ZnInAsSe [R3m] was studied in MACE-MPA-0 (machine-learned potential), where its shear modulus (Hill average) equals 21.42 GPa, its Young's modulus (Hill average) equals 56.74 GPa, its elastic constant C11 equals 87.48 GPa, its elastic constant C12 equals 39.11 GPa, its elastic constant C13 equals 31.76 GPa and its elastic constant C33 equals 104.8 GPa.
Within vdW-DF-cx, ordered In$_{0.5}$Ga$_{0.5}$P$_{0.5}$Sb$_{0.5}$ [R3m, rhombohedral] is found to have a computed band gap of 0.0 eV.
Experimentally, unstrained H2CdO2 (Cm) has a volume of 9.85 Å³/atom (diffraction). monoclinic H$_{2}$CdO$_{2}$ ((001) in-plane biaxial strain of +3%) was studied in SevenNet-l3i5 (machine-learned potential), where its volume equals 11 Å³ per atom.
PdHfGe [F$\bar{4}$3m, cubic] was studied in PBEsol, where its bulk modulus equals 151 GPa.
ordered Mg$_{0.8}$Zn$_{0.2}$S [I$\bar{4}$m2, tetragonal] was studied in PBEsol, where its electron effective mass equals 0.24 electron masses.
Within BLYP+U, NiWO4 [P2/c] (-3% biaxial strain in the (100) plane) (remark: not the ground state) is found to have a magnetic moment of 0.3 μB per atom.
Within CHGNet 0.3.0 (machine-learned potential), Co$_{2}$LaB$_{2}$ [I4/mmm, tetragonal] (external pressure of 6 GPa) is found to have a volume of 12 Å³ per atom.
Ni$_{2}$LuB$_{2}$C [I4/mmm, tetragonal] (+0.5% uniaxial deformation along [001]) was studied in LDA, where its density of states within about 0.2 eV of the Fermi level equals 0.495 states/eV per atom, its energy relative to the unstrained cell equals 0.146 meV/atom and its uniaxial stress, positive in tension equals 1.314 GPa.
Within rSCAN, Ni$_{2}$LaSi [R$\bar{3}$m, rhombohedral] (remark: doubtful: it includes the strain energy of another functional's geometry) is found to have a formation energy of -0.7 eV per atom.
Experiment gives Ti2N (I41/amd) at ambient pressure a volume of 12.58 Å³/atom (diffraction). Ti$_{2}$N [R$\bar{3}$m, rhombohedral] (external pressure of 8 GPa) was studied in SCAN+rVV10, where its volume equals 12 Å³ per atom.
Within PBEsol, Sc$_{4}$P$_{3}$N [Pm$\bar{3}$m, cubic] is found to have an elastic Debye temperature of 602.0 K.
Within PET-MAD-S 1.6 (machine-learned potential), SnHgK$_{2}$Se$_{4}$ [I$\bar{4}$2m, tetragonal] ((001) in-plane biaxial strain of -1.5%) is found to have an energy relative to the unstrained cell of 1.876 meV/atom and a mean in-plane stress, positive in tension of -0.729 GPa.
Zn$_{2}$AuTi [Fm$\bar{3}$m, cubic] was studied in WC, where its formation energy equals -0.2 eV per atom.
Within BEEF-vdW, 211 MAX phase AlZr$_{2}$C is found to have a density of states within about 0.2 eV of the Fermi level of 0.338 states/eV per atom.
Within r2SCAN, Bi$_{2}$CuAgSe$_{4}$ [I$\bar{4}$, tetragonal] (external pressure of 4 GPa) (remark: without LO-TO splitting) is found to have a highest zone-center phonon of 211 cm⁻¹.
Within r2SCAN, Ti4TaCo3 [P4/mmm] (+0.8% uniaxial strain along [110]) is found to have a lattice constant a of 3.003 Å, a lattice constant c of 12.46 Å, a density of 8.118 g/cm³, a mean distance to the nearest neighbour of 2.587 Å, a shortest distance from Ti to its first shell of neighbours of 2.530 Å and a longest distance from Ti to its first shell of neighbours of 3.003 Å.